DFT results

cubic antiperovskite Ca<sub>3</sub>SnO by PET-MAD-S 1.6 (machine-learned potential) (remark: without LO-TO splitting) -> highest optical phonon frequency at Γ 292 cm^-1
GeSb<sub>2</sub>S<sub>2</sub>Te<sub>2</sub>, ultrathin sheet by rVV10 (remark: without LO-TO splitting) -> highest optical phonon frequency at Γ 231 cm^-1
cubic perovskite BZO, +1.2% (110) biaxial strain by PET-MAD-S 1.6+D3(BJ) (machine-learned potential) (remark: without LO-TO splitting) -> highest optical phonon frequency at Γ 487 cm^-1; vs expt.: unstrained BaZrO3 (cubic perovskite, Pm-3m): highest zone-centre phonon 516 cm⁻¹ (single crystal, infrared reflectivity with Kramers-Kronig analysis)
Ti<sub>3</sub>Nb<sub>3</sub>Al<sub>2</sub>C<sub>4</sub> (P3m1) by PET-OMAD-S (machine-learned potential) (remark: without LO-TO splitting) -> highest optical phonon frequency at Γ 655 cm^-1
Sn<sub>4</sub>Si<sub>3</sub>C (Pm) by PET-OMAD-S (machine-learned potential) (remark: without LO-TO splitting) -> highest optical phonon frequency at Γ 770 cm^-1
calcium fluoride (Fm-3m), +2% (001) biaxial strain by WC (remark: without LO-TO splitting) -> highest optical phonon frequency at Γ 319 cm^-1; vs expt.: unstrained CaF2 (fluorite, Fm-3m): highest zone-centre phonon 320 cm⁻¹ (Raman spectroscopy)
fluorite-type CoSi2 (Fm-3m), +2% biaxial strain in the (001) plane, other dimensions held by LDA (remark: without LO-TO splitting) -> highest optical phonon frequency at Γ 332 cm^-1
Ba<sub>3</sub>GeO<sub>5</sub> (I4/mcm) by rigid-ion Morse (force field) (remark: without LO-TO splitting) -> highest optical phonon frequency at Γ 882 cm^-1